formula, symmetry, case, functional, volume [Å³ per atom], observed
HfRhSb, "P6_3mc, hexagonal", -, r2SCAN, 20, -
stannite Cu2ZnSiTe4, -, -, r2SCAN+rVV10, 26, -
AlHS2, "Pmn2_1, orthorhombic", -, r2SCAN, 19, -
ScTaGeH, "I4/mmm, tetragonal", -, PBEsol, 14, -
ScMgB2N, "R3m, rhombohedral", -, r2SCAN, 10, -
SrRuPbH6, "F-43m, cubic", -, r2SCAN, 12, -
ScCdAsSe, "P3m1, trigonal", -, r2SCAN, 24, -
Ba4Pd3P5, "R3, rhombohedral", -, r2SCAN, 24, -
ThTcBN, P4/nmm, -, r2SCAN, 14, -
CsYO2, "R-3m, rhombohedral", -, r2SCAN, 18, -
AuCu3-type ThSn3, -, -, PBEsol, 26, volume = 26.31 Å³/atom (diffraction)
lanarkite-type dilead molybdate, -, -, PBEsol, 17, "volume = 17.19 Å³/atom (293 K, diffraction)"
CaSnAs, P4/nmm, -, PBEsol, 26, -
HfZr2B4Cl2, "P-3m1, trigonal", -, optB86b-vdW, 14, -
CaEuSnCl6, "P3m1, trigonal", -, r2SCAN+rVV10, 26, -
CuHgSCl, "Pmc2_1, orthorhombic", -, r2SCAN+D4, 22, CuHgSCl (Pbam): volume = 22.36 Å³/atom (diffraction)
Y3ScS2Cl4, P3m1, -, r2SCAN+rVV10, 23, -
RbVMoO6, "P1, triclinic", nonmagnetic calculation, r2SCAN, 15, -
SrRh2Si2, I4/mmm, -, r2SCAN, 18, -
Ir2GaGe, "P2_1/m, monoclinic", -, PBEsol, 15, -
YCrS3, "Pnma, orthorhombic", -, r2SCAN, 18, -
Ba2PoO4, "I4/mmm, tetragonal", -, r2SCAN+rVV10, 19, -
K5H2, R-3m, -, r2SCAN+rVV10, 42, -
Pt2CuZn, Fm-3m, -, r2SCAN, 14, -
C3SeBr, "C2/c, monoclinic", -, PBE+D3, 18, -
Ga2SiO5, "Cmc2_1, orthorhombic", -, r2SCAN, 13, -
KPo2, "Fd-3m, cubic", -, r2SCAN, 39, -
orthorhombic beryllium silicon nitride, -, -, r2SCAN, 8, volume = 8.36 Å³/atom (diffraction)
Tl3(BH4)Cl2, P3m1, -, vdW-DF-cx, 18, -
monoclinic CoSb2, P21/c, -, r2SCAN, 20, -
NaCaP, Pnma, -, r2SCAN+rVV10, 23, -
Ba3Al2Ge2, "Immm, orthorhombic", -, r2SCAN, 32, -